We ran PW91 on K4Na4AsPCl2 [Pm] (remark: doubtful: the gap is so narrow that the bands may be crossed or inverted) and found that its calculated band-gap energy is 0.05 eV.
When a free-standing 2D crystal of brucite-type H2CdO2 (layer count 2) is calculated with HSE06@PBE, the calculated band-gap energy is 3.58 eV. Measurements on H2CdO2 (P-3m1) find a band gap of 4.45 eV (nanostructure, 40 nm, optical absorption).
When beta-Si3N4 [P63/m] is calculated with GLLB-SC, the calculated band-gap energy is 7.06 eV. Experiment gives Si3N4 (amorphous) a band gap of 5.0 eV (stoichiometric).
When the (10-10) surface plane of Rb2SnF6 (rubidium hexafluorostannate) [P-3m1] (21.4 Å thick film) is calculated with HSE06@PBE, the calculated band-gap energy is 7.54 eV.